Computed values

Calculations on the (110) facet of Y4GaO6(AsO4) (Cc) with r2SCAN (remark: may be polar) yield a surface energy γ of 1.22 J/m^2. With r2SCAN, we obtain for Sr4CaO5 (P3m1) a total magnetic moment per atom of 0.00 Bohr magnetons per atom. With r2SCAN+rVV10, we obtain for Cs2AgNdCl6 (Fm-3m) a modulus of rigidity of 11 GPa and a Young's modulus (Y) of 28 GPa. With r2SCAN, we obtain for Mg5Ti2Nb2C3O6 (P-3m1) a modulus of rigidity of 144 GPa and a Young's modulus (Y) of 350 GPa. Calculations on beta-GaSe (P63/mmc) with HSE06 yield a calculated Eg (direct) of 1.81 eV and a calculated fundamental gap including spin–orbit effects of 1.78 eV. Experiment gives it a smallest direct gap of 1.97 eV (powder, diffuse reflectance) and a band gap of 2.01 eV (295 K, photoluminescence peak). Calculations on K8OSe3 (I4/mmm) with SCAN yield a formation energy of -1.21 eV atom⁻¹. With RPBE, we obtain for the (001) Cu5Hg2BeGe2Te10 surface (I-42m) an adsorption energy of atomic hydrogen at the GGA-RPBE level of 1.08 eV, a ΔE_ads(CO) at the RPBE level of -0.45 eV and an E_ads(H) − E_ads(CO) (RPBE) of 1.53 eV. With r2SCAN, we obtain for Al4Sn3Ta3S20 (P1) a density ρ of 3.99 g/cm^3, an energy relative to competing phases of 73 meV atom⁻¹ and a cohesion energy of 4.43 eV atom⁻¹. With r2SCAN, we obtain for ordered NiGa0.25Al0.75 (Im-3m) a total magnetic moment per atom of 0.00 Bohr magnetons per atom. With r2SCAN, we obtain for Ta6MoN7 (P-6) a density ρ of 14.23 g/cm^3, an energy relative to competing phases of 38 meV atom⁻¹, a cohesion energy of 7.41 eV atom⁻¹ and a N(EF) of 0.14 per eV per atom. Calculations on InGa2N3 (Cmc21) with HSEsol yield a total magnetic moment per atom of 0.00 Bohr magnetons per atom. Calculations on Cu2SiSe3 (Imm2) with the study of doping limits (r2SCAN, against HSE06's band edges) yield a p-type pinning level E_pin − E_VBM of -0.78 eV and a CBM energy minus n-type Fermi-level pinning energy of 0.00 eV.